compound; space group; system; method; remark; result; measured
Cu4O3; I41/amd; -; r²SCAN; -; bulk modulus 140 GPa; -
Pa2Pt; Fmmm; -; r²SCAN; -; formation energy -0.63 eV per atom; -
MnCoGa; I4mm; j: 0.3, double counting: fixed, bands: r2scan, kelvin: 600; r2SCAN+DMFT at 600 K with J = 0.3 eV and a fixed double counting, paramagnetic, with an assumed rate for phonons; with mostly assumed scattering; paramagnet's resistivity at 600 K by DMFT 65 μΩ cm; -
In4Sb3P; P-43m; -; r2SCAN+rVV10; -; formation energy -0.20 eV per atom; -
Ti3B4; Immm; -; r²SCAN; -; "product of λ and the phonons' mean square energy in r2SCAN, with any correction for spin-orbit coupling 632 meV²; logarithmic mean energy of the phonons that couple 45.2 meV"; -
Co2GeAs; P21/c; (011) face, no spin; r²SCAN; -; work function 4.98 eV; -
Mn3Co20B6; Fm-3m; -; r2SCAN, quasi-harmonic to first order; -; "mean linear thermal expansion at 300 K by r2SCAN 12.8 10⁻⁶/K; mean linear thermal expansion from 300 to 1000 K by r2SCAN 14.4 10⁻⁶/K; mean Grüneisen parameter at 300 K by r2SCAN 2.09; thermal pressure coefficient at 300 K by r2SCAN 7.70 MPa/K"; -
HfTi3N; Pmn21; -; r2SCAN+rVV10; -; formation energy -0.87 eV per atom; -
Ca2GeS4; Pnma; -; r2SCAN+rVV10; -; "shear modulus 20 GPa; Young's modulus 51 GPa"; -
Ta2Ga5; P4/mbm; -; Ziman's formula (on r2SCAN's electron-phonon coupling, with PBEsol's spin-orbit correction); -; rise of the phonon-limited resistivity with temperature at 300 K in r2SCAN, with any correction for spin-orbit coupling 0.349 % per K; -
AgHg2GaTe4; I-42m; (001) face; r2SCAN+rVV10; -; ionization potential 5.25 eV; -
ZnHfN2; P3m1; -; r²SCAN; -; "lattice thermal conductivity along a at 300 K by the Boltzmann equation in r2SCAN 9.47 W/(m K); lattice thermal conductivity along b at 300 K by the Boltzmann equation in r2SCAN 9.47 W/(m K); lattice thermal conductivity along c at 300 K by the Boltzmann equation in r2SCAN 7.00 W/(m K); free path beyond which half of the heat is carried at 300 K by the Boltzmann equation in r2SCAN 33.3 nm; mean lattice thermal conductivity with one isotope of each element at 300 K by the Boltzmann equation in r2SCAN 8.75 W/(m K); share of the heat-carrying phonons' scattering that is by four-phonon collisions at 300 K by the Boltzmann equation in r2SCAN 9.0 %"; -
Li2Ti4O9; P-3c1; -; HSE06; -; formation energy -3.02 eV per atom; -
Ta2Pd3Se8; Pbam; -; r2SCAN+rVV10; -; "shear modulus 20 GPa; Young's modulus 51 GPa"; -
BaBi2O6; P-31m; -; r²SCAN; -; lattice thermal conductivity in its best direction at 300 K by the Boltzmann equation in r2SCAN 4.95 W/(m K); -
Mg2InAsN4; Pmn21; -; r²SCAN; -; lattice thermal conductivity in its best direction at 300 K by the Boltzmann equation in r2SCAN 39.44 W/(m K); -
cubic spinel ZnGa2O4; -; -; r²SCAN; -; "lattice thermal conductivity along a at 300 K by the Boltzmann equation in r2SCAN 23.80 W/(m K); lattice thermal conductivity along b at 300 K by the Boltzmann equation in r2SCAN 23.80 W/(m K); lattice thermal conductivity along c at 300 K by the Boltzmann equation in r2SCAN 23.80 W/(m K); free path beyond which half of the heat is carried at 300 K by the Boltzmann equation in r2SCAN 182.9 nm; mean lattice thermal conductivity with one isotope of each element at 300 K by the Boltzmann equation in r2SCAN 24.18 W/(m K); share of the heat-carrying phonons' scattering that is by four-phonon collisions at 300 K by the Boltzmann equation in r2SCAN 4.0 %"; thermal conductivity = 22.1 W/(m K) (single crystal, 295 K, laser flash diffusivity)
Ti3N2; C2/m; -; r²SCAN; -; volume 11.3 Å³ per atom; -
CdCrIO6; P312; -; Boltzmann equation in the hybrid HSE06; without scattering by spins; "ratio of the best direction's lattice thermal conductivity to the worst's at 300 K by the Boltzmann equation in HSE06 2.20; lattice thermal conductivity in its worst direction at 300 K by the Boltzmann equation in HSE06 4.99 W/(m K); mean lattice thermal conductivity in HSE06 at 300 K 8.99 W/(m K)"; -
4H-SiC; -; gap: own, wavelength: 248, period: 100, width: 30, height: 150; r2SCAN with the gap of ABINIT's r2SCAN, with independent particles; -; "film's refractive index n at 248 nm 3.44; film's extinction coefficient k at 248 nm 0.25"; -
Mg2Al2S5; P-3m1; -; HSE06 with spin-orbit coupling where it matters, over all directions; -; mean electron effective mass 0.45 electron masses; -
Cs2Ca2Be3F12; P213; -; r²SCAN; -; "density 3.31 g/cm³; energy above competing phases -1 meV/atom; cohesive energy 5.13 eV/atom"; -
Ni3Si4; R-3m; element: Ni; r2SCAN, harmonic; -; "lowest optical phonon at Γ (negative if imaginary) by r2SCAN 133 cm⁻¹; highest phonon at Γ without the LO shift by r2SCAN 397 cm⁻¹; lowest phonon among the waves that double the cell (negative if imaginary) by r2SCAN 81 cm⁻¹; most imaginary phonon (negative, or 0 if there is none) by r2SCAN 0 cm⁻¹; top of the phonon spectrum by r2SCAN 428 cm⁻¹; mean phonon frequency by r2SCAN 259 cm⁻¹"; -
Cs2PtC2; P-3m1; -; HSE06; -; "calculated least direct gap 2.03 eV; calculated band gap with spin-orbit coupling 1.57 eV; density 5.45 g/cm³; energy above competing phases -6 meV/atom"; -
SnSe2; Pa-3; -; r²SCAN; -; "density 6.11 g/cm³; energy above competing phases 259 meV/atom; cohesive energy 2.94 eV/atom; states at Fermi level 0.45 per eV per atom"; "SnSe2 (P-3m1): cohesive energy = 3.03 eV per atom (heats of formation); SnSe2 (trigonal, P-3m1): density = 6.01 g/cm³"
ZnInAsTe; R3m; -; Boltzmann equation in r2SCAN+rVV10; -; "share of the lattice thermal conductivity that is tunnelling between modes at 300 K by the Boltzmann equation in r2SCAN 0.59 %; ratio of the best direction's lattice thermal conductivity to the worst's at 300 K by the Boltzmann equation in r2SCAN 1.24; lattice thermal conductivity in its worst direction at 300 K by the Boltzmann equation in r2SCAN 10.56 W/(m K); mean width of the phonons, as a share of their frequency, at 300 K by the Boltzmann equation in r2SCAN 1.57 %; mean lattice thermal conductivity at 300 K by the Boltzmann equation in r2SCAN 12.28 W/(m K)"; -
Ag2MgGeO4; Pc; temperature: 600, bands: hse06, carriers: electrons, doping: 19; strained cells' levels (r2SCAN, without spin-orbit coupling); -; electrons' deformation potential 2.9 eV; -
GdAsTe; Pnma; -; r²SCAN; without scattering by spins; "lattice thermal conductivity along a at 300 K by the Boltzmann equation in r2SCAN 4.32 W/(m K); lattice thermal conductivity along b at 300 K by the Boltzmann equation in r2SCAN 6.54 W/(m K); lattice thermal conductivity along c at 300 K by the Boltzmann equation in r2SCAN 3.19 W/(m K); mean lattice thermal conductivity with one isotope of each element at 300 K by the Boltzmann equation in r2SCAN 4.79 W/(m K); lattice thermal conductivity in its best direction at 300 K by the Boltzmann equation in r2SCAN 6.54 W/(m K)"; -
KInTe2; I4/mcm; (100) face; r²SCAN; -; surface energy 0.19 J/m²; -
CaGeTe2; R-3m; wavelength: 940, thickness: 800, diameter: 10, bias: 2.8, gap: HSE06, bands: hse06; AMSET (on HSE06's bands); -; "mobility of electrons in the photodiode 71.6 cm²/(V s); mobility of holes in the photodiode 19.0 cm²/(V s)"; -
BaS3; P-421m; -; r2SCAN+rVV10; -; "shear modulus 26 GPa; Young's modulus 65 GPa"; -
SmTaN2; Pnma; -; r2SCAN, from the optical spectrum; -; plasma energy of the free electrons 2.58 eV; -